Computed values

| formula | space group | case | theory | average volume per atom [Å³/atom] | observed |
|---|---|---|---|---|---|
| tetragonal BaAl4GeSi2 | P4/mmm | - | DFT (r2SCAN) | 21.6 | - |
| NaO | P-62m | - | PET-OMAD-S (machine-learned potential) | 12.4 | volume 12.48 Å³/atom (diffraction) |
| tetragonal AuLiCuPSe4 | I-4 | +1.5% uniaxial deformation along [001] | r2SCAN+SOC | 22.3 | - |
| orthorhombic As2S5 | Fdd2 | - | DFT (LDA) | 24.3 | - |
| trigonal PbSn2SSe2 | P-3m1 | - | DFT (r2SCAN) | 27.0 | - |
| CdZn3S2Se2 | R3m | - | MACE-MPA-0+D3(BJ) (machine-learned potential) | 22.4 | - |
| chalcopyrite CuGaSe2 | - | biaxial ε∥ = +0.5%, (100) plane | HISS | 21.9 | unstrained CuGaSe2 (I-42d): volume 21.76 Å³/atom (293 K, diffraction) |
| orthorhombic TiNb2WP4 | Pmm2 | - | OFR2 | 15.2 | - |